We ran r2SCAN+rVV10 on SnSb2Te3I2 (R-3m, No. 166) and found that its volume is 35.8 Å³/atom. We ran DFT (r2SCAN) on K2SeO3 (P-3, No. 147) and found that its volume is 18.9 Å³/atom. We ran DFT (PBEsol) on Li3B2 (I41/amd) and found that its volume is 12.3 Å³/atom. When Rb2Ga2As2O7 (P-3m1, No. 164) is calculated with r2SCAN+rVV10, the volume is 17.9 Å³/atom. We ran DFT (r2SCAN) on LiMgNb3O9 (P3c1) and found that its volume is 11.6 Å³/atom. When TiMoB (Cmcm, No. 63) is calculated with DFT (r2SCAN), the volume is 12.2 Å³/atom. We ran vdW-DF-cx on SrCuO2 (Cmcm) and found that its volume is 14.1 Å³/atom. We ran r2SCAN+rVV10 on NbAg4S2 (P321, No. 150) and found that its volume is 17.5 Å³/atom. When LuRuIr2B4 (P2_1/m, No. 11) is calculated with DFT (PBEsol), the volume is 10.8 Å³/atom. We ran DFT (r2SCAN) on ScFeIr6 (Fm-3m) and found that its volume is 14.4 Å³/atom. When BiNbS2 (R3m, No. 160) is calculated with DFT (PBEsol), the volume is 21.3 Å³/atom. When CaNi2P2 (I4/mmm, No. 139) is calculated with DFT (PBEsol), the volume is 13.8 Å³/atom. We ran r2SCAN+rVV10 on TlSe3Cl (P2/c, No. 13) and found that its volume is 28.8 Å³/atom. When AgCd(NO2)3 (R3, No. 146) is calculated with DFT (r2SCAN), the volume is 19.7 Å³/atom. When Cs2Mo3Te3 (P-6m2, No. 187) is calculated with r2SCAN+rVV10, the volume is 31.8 Å³/atom. We ran r2SCAN+rVV10 on NaCl-type LuSe and found that its volume is 21.7 Å³/atom. When LuSe (Fm-3m) is measured, the volume is 21.67 Å³/atom (diffraction).